| formula | symmetry | system | theory | remark | highest Γ-point phonon frequency [cm^-1] | measured |
|---|---|---|---|---|---|---|
| hcp Mg | P63/mmc | - | DFT (r2SCAN) | without LO-TO splitting | 264 | highest zone-centre phonon 7.23 THz (hcp, 290 K, Γ3+ mode, from force-constant fit to measured phonon data) |
| tetragonal NbP | I4₁md | - | DFT-PBE | without LO-TO splitting | 383 | highest zone-centre phonon 389.2 cm⁻¹ (non-centrosymmetric body-centred tetragonal (NbAs type), single crystal, 300 K, polarized micro-Raman) |
| ThCr2Si2-type LaCo₂Si₂ | I4/mmm | - | PET-OMAD-S (machine-learned potential) | without LO-TO splitting | 391 | - |
| tetragonal In₂AlP₂As | I4̄m2 | - | DFT-PBEsol | without LO-TO splitting | 395 | - |
| rhombohedral Mg₂PI | R3̄m | - | DFT-PBEsol | without LO-TO splitting | 304 | - |
| hexagonal ordered Ta₀.₅Nb₀.₅N | P6̄m2 | - | DFT-PBEsol | without LO-TO splitting | 617 | - |
| tetragonal TiAlN₂ | P4/mmm | - | DFT-PBEsol | without LO-TO splitting | 599 | - |
| lime (CaO) | - | external pressure of 12 GPa | DFT-PBEsol | without LO-TO splitting | 336 | CaO (Fm-3m) at ambient pressure: highest zone-centre phonon 311 cm⁻¹ |
| B2 CoAl | - | uniaxial strain ∥ [110]: +2.25% | BLYP | without LO-TO splitting | 302 | - |
| stishovite (SiO2) | P42/mnm | - | DFT-PBEsol | without LO-TO splitting | 927 | highest zone-centre phonon 966.2 cm⁻¹ (Raman) |
| antiperovskite MgCNi₃ | - | - | PET-OMAD-S (machine-learned potential) | without LO-TO splitting | 619 | - |
| LiRuAl2 | Fm-3m | - | DFT (LDA) | without LO-TO splitting | 457 | - |